DFT results

r2SCAN-L gives rock-salt CaO in Fm-3m (+1.8% shear strain between [110] and [001]) a calculated E_gap of 3.83 eV. Measurements on unstrained CaO (rocksalt, Fm-3m) find a band gap of 6.9 eV. r2SCAN predicts that AgLi2PS2Se2 in Fmm2, #42 has a calculated E_gap of 2.06 eV. LDA gives Hf3S6Se4Zr2 in P3m1, #156 (pressure: 0.5 GPa) (remark: doubtful: the gap is so narrow that the bands may be crossed or inverted) a calculated E_gap of 0.12 eV. rVV10 predicts that PtS2SnTe2 in P2/m, #10 (uniaxial [100] strain of -1.2%) (remark: doubtful: it relaxed to a cell whose proportions differ from the given one's by over 8%) has a calculated E_gap of 0.00 eV. HISS predicts that As2Ga3P in Imm2, #44 has a calculated E_gap of 2.21 eV. DD-RSH-CAM gives the barium zirconium tin oxide Ba2ZrSnO6 in Fm-3m, #225 (pressure: 4 GPa) a calculated E_gap of 7.47 eV. Measurements on BaZr0.5Sn0.5O3 (alloy, Pm-3m) at ambient pressure find a band gap of 4.2 eV (UV-vis diffuse reflectance at room temperature). DD-RSH-CAM predicts that the magnesium cadmium zinc selenide MgCd2ZnSe4 in Pm, #6 (pressure: 0.5 GPa) has a calculated E_gap of 2.65 eV. optB88-vdW+U predicts that chalcopyrite copper gallium sulfide ((001) biaxial strain, ε = -1.5%) has a calculated E_gap of 1.40 eV. Experiment gives unstrained CuGaS2 (chalcopyrite, I-42d) a band gap of 2.43 eV (300 K). GW (G₀W₀@r2SCAN) gives the tin silicide SnSi2 in I-4m2, #119 ((001) biaxial strain, ε = +1%) a calculated E_gap of 0.73 eV. HSE06 gives BCaO3 in P1, #1 a calculated E_gap of 5.92 eV. HSEsol predicts that Y2Hf2RuIr3 intermetallic in I4mm, #107 has a calculated E_gap of 0.00 eV. WC predicts that rhombohedral lanthanum gallate (+3.6% equibiaxial strain in (0001), other strain components zero) has a calculated E_gap of 2.69 eV. Measurements on unstrained LaGaO3 (orthorhombic perovskite, Pnma) find a band gap of 4.4 eV.